ceria (CeO2) (Fm-3m, #225), neutral point defect F_i, periodic cell with 24 atoms | LAK | cell spin magnetic moment: 0.999 Bohr magnetons | maximum site-projected spin moment: 0.086 Bohr magnetons
matlockite (PbFCl), point defect In_Pb, 25% In doping, -1.5% biaxial strain in the (001) plane | DFT-PBE (remark: doubtful) | cell spin magnetic moment: 0.361 Bohr magnetons | maximum site-projected spin moment: 0.087 Bohr magnetons
orthorhombic Cs2Pt3S4 (Fmmm, #69) | RPBE (remark: doubtful: it relaxed to a cell whose proportions differ from the given one's by over 8%) | harmonic mean of the directional hole effective masses: 2.655 m_e
diamond cubic Si, (001)-oriented surface, 13.7-Å-thick slab passivated with hydrogen | WC | conduction band minimum below the vacuum level: 3.97 eV
monoclinic In3GaN3As (Cm, #8) | PET-OMAD-S (machine-learned potential) | ΔE_f: 0.05 eV/atom
hexagonal Sc2OSSe (P63mc, #186), (11-20)-oriented surface, 3.6 Å thin film | DFT-PBEsol | surface energy per unit area: 0.73 J/m2
tetragonal AlNi (P4/mmm, #123) | EAM (force field) | bulk modulus B_0: 162 GPa [expt.: AlNi (Pm-3m): bulk modulus = 166 GPa]
trigonal LuCoTeSe (P3m1, #156) | PET-OMat-S (machine-learned potential) (remark: doubtful: it relaxed to a cell whose proportions differ from the given one's by over 8%) | ΔE_f: -0.80 eV/atom
TiPt3Si3Ge (Pm) | PET-OMAD-S (machine-learned potential) | volume per atom: 15.3 Å³ per atom
tetragonal AlCu (P4/mmm, #123), (110)-oriented surface, 11.8 Å thin film | DFT (LDA) (remark: doubtful: it includes the strain energy of another functional's geometry) | surface energy per unit area: 1.38 J/m2
tetragonal CaMnSi (P4/nmm, #129), point defect Ge_Si, sublattice concentration 1/8 | DFT-r2SCAN | average DOS within approximately ±0.4 eV of the Fermi level: 0.679 states/eV per atom | spin polarisation in the vicinity of the Fermi level: -5.87 % | cell spin magnetic moment: 24.4 Bohr magnetons | maximum site-projected spin moment: 3.149 Bohr magnetons
paraguanajuatite (Bi2Se3), nanosheet, 1-layer slab | DFT (LDA) | theoretical VBM–CBM gap: 0.83 eV [expt.: Bi2Se3 (tetradymite-type layered, R-3m): optical gap = 0.52 eV (few layers, film, 6 layers, optical absorption)]
tetragonal ordered Sc0.5Al0.25Ga0.25N (P4/mmm, #123), neutral point defect Al_Ga, 32-atom cell, chemical potentials of the pure elements | LAK (remark: doubtful: it includes the strain energy of another functional's geometry) | energy of formation: -1.85 eV
FeSe (P4/nmm), sheet, 2 layers | DFT (LDA) (remark: doubtful) | electron work function: 4.20 eV [expt.: FeSe (P4/nmm): work function = 5.05 eV (on the (001) face, by laser photoemission, on a cleaved crystal)]
orthorhombic ScS (Immm, #71), point defect Zr_Sc, 6.25% Zr doping, -0.75% biaxial strain in the (110) plane | DFT-PBEsol | a: 3.616 Å | b: 3.668 Å | cell length c: 5.114 Å | average distance from the impurity site to the 6 nearest atoms: 2.596 Å | change in average atomic volume: 0.049 %
orthorhombic In2GaP2As (Imm2, #44), (010)-oriented surface, 6.1 Å thin film | DFT-PBEsol | conduction band minimum below the vacuum level: 4.51 eV
tetragonal ThOS (P4/nmm, #129) | DFT-r2SCAN | highest Gamma-point phonon wavenumber of the calculated cell: 515.6 cm-1
monoclinic ordered Sn0.5Ge0.3Si0.2 (Cm, #8), point defect Al_Sn (next to 4 Sn), sublattice concentration 1/15 | SCAN (remark: doubtful: it includes the strain energy of another functional's geometry) | substitution energy E_sub: -0.02 eV
GeSe, neutral point defect V_Se in a sheet, periodic cell with 36 atoms | revPBE | VBM depth below vacuum: 4.06 eV
trigonal SnGe2SeTe2 (P3m1, #156), neutral point defect Ge_Se, 24-atom cell, chemical potentials of the pure elements | PET-MAD-S 1.6 (machine-learned potential) | energy of formation: 1.66 eV
hexagonal ZrNbN2 (P-6m2, #187), (11-20)-oriented surface, 4.6 Å thin film | PET-OMat-S (machine-learned potential) | surface energy per unit area: 2.09 J/m2
trigonal ordered Sn0.375Si0.625 (P3m1, #156), point defect P_Si (site 4 of 5), sublattice concentration 1/20 | DFT-PBEsol | a: 4.077 Å | cell length c: 13.70 Å | average distance from the impurity site to the 4 nearest atoms: 2.506 Å | change in average atomic volume: -0.430 %
tetragonal PbFBr (P4/nmm, #129), nanosheet, N = 2 layers | vdW-DF | conduction band minimum below the vacuum level: 4.59 eV
InGaAl2N4 (P-42m), neutral In vacancy, 32-atom cell | DFT-PBEsol | average nearest-neighbor outward relaxation at the defect site: 0.041 Å | displacement d_max of the most displaced host atom: 0.046 Å